Computed values

[DFT-LDA] VMoN2 (P-3m1): density of states within about 0.2 eV of the Fermi level = 0.464 states/eV per atom, mean Fermi velocity = 4.963 10⁵ m/s
[GGA-PBE] Hf3Al3C5 (P6_3/mmc, #194), biaxially strained by -1% in the (10-10) plane: volume = 12 Å³ per atom
[GGA-PBE] Sr2HfTiO6 (I4/m, #87), biaxially strained by +0.75% in the (001) plane: lattice constant a = 5.712 Å, lattice constant c = 8.085 Å, density = 6.266 g/cm³, mean distance to the nearest neighbour = 2.128 Å, shortest distance from Ti to its first shell of neighbours = 1.971 Å, longest distance from Ti to its first shell of neighbours = 1.995 Å
[r2SCAN meta-GGA] Ca3ReH7 (P6_3/mmc, #194) (remark: doubtful: it includes the strain energy of another functional's geometry): formation energy = -0.6 eV per atom
[GGA-PBE] Ge3C (C2/m, #12), biaxially strained by +2% in the (010) plane: density of states within about 0.2 eV of the Fermi level = 0.095 states/eV per atom, energy relative to the unstrained cell = 8.509 meV/atom, mean in-plane stress, positive in tension = 3.718 GPa
[HSE06@PBE] Mg2CdHgTe4 (Cm, #8), biaxially strained by +1.5% in the (001) plane: calculated band gap = 1.7 eV
[HSE06@PBE] h-BN (P63/mmc), at 1.5 GPa: calculated band gap = 4.6 eV; vs measured: BN (hexagonal, P63/mmc) at ambient pressure: band gap = 6.4 eV (approximate)
[optB86b-vdW] ordered Ta0.25Nb0.75C (P-6m2, #187) (remark: doubtful): density of states within about 0.2 eV of the Fermi level = 0.437 states/eV per atom
[LAK] Nb4WC5 (R-3m, #166): calculated band gap = 0.0 eV
[PET-MAD-S 1.6 (machine-learned potential)] AuCuSn2 (R-3, #148), biaxially strained by -1% in the (0001) plane: energy relative to the unstrained cell = 1.884 meV/atom, mean in-plane stress, positive in tension = -1.441 GPa
[DFT-LDA] Fe3Co (Cmmm, #65): lattice constant a = 2.743 Å, lattice constant b = 3.900 Å, lattice constant c = 7.799 Å, density = 9.013 g/cm³, mean distance to the nearest neighbour = 2.382 Å
[DFT-LDA] ordered Sn0.5Si0.125Ge0.375 (P3m1, #156), biaxially strained by +3% in the (0001) plane: density of states within about 0.2 eV of the Fermi level = 0.088 states/eV per atom, energy relative to the unstrained cell = 17.84 meV/atom, mean in-plane stress, positive in tension = 3.354 GPa
[r2SCAN meta-GGA] tetragonal titanium hydride, biaxially strained by -0.8% in the (001) plane: calculated band gap = 0.0 eV; vs measured: unstrained TiH2 (phase not stated): band gap = 0 eV (a metal, no gap)
[r2SCAN meta-GGA] TaNbVN3 (Amm2, #38): density of states within about 0.2 eV of the Fermi level = 0.105 states/eV per atom
[MACE-MPA-0 (machine-learned potential)] HfPbSi2O8 (I-4m2, #119): elastic constant C44 = 71.35 GPa
[PBE+D3+U] TmMg (Pm-3m, #221): volume = 28 Å³ per atom; vs measured: volume = 26.24 Å³/atom (diffraction)
[revPBE] InAl2B2N5 (R3m, #160): calculated smallest direct gap = 0.993 eV
[r2SCAN meta-GGA] chalcopyrite cadmium germanium phosphide (I-42d, #122), under uniaxial strain of -1.5% in the [100] direction: energy relative to the unstrained cell = 1.195 meV/atom, uniaxial stress, positive in tension = -1.093 GPa
[PBE+D4] CaSe2 (I4/mmm, #139): volume = 26 Å³ per atom
[GGA-PBE] KInBrI (R3m), at 1.5 GPa: lattice constant a = 4.744 Å, lattice constant c = 23.38 Å, density = 3.943 g/cm³, mean distance to the nearest neighbour = 3.306 Å
[r2SCAN meta-GGA] YInO3 (yttrium indium oxide) (R32, #155): bulk modulus = 161 GPa
[PET-OMat-S+D3(BJ) (machine-learned potential)] Ga2AlSbAs2 (P3m1, #156), under uniaxial strain of -2% in the [11-20] direction: lowest optical phonon at the zone centre (negative if imaginary) = 44.41 cm⁻¹
[r2SCAN meta-GGA] CaMnSi (P4/nmm, #129), under uniaxial strain of +1.5% in the [001] direction: magnetic moment = 0.8 μB per atom
[GGA-PBEsol] ordered Si0.75Ge0.25O2 (R-3, #148), biaxially strained by +1.5% in the (0001) plane: calculated smallest direct gap = 2.403 eV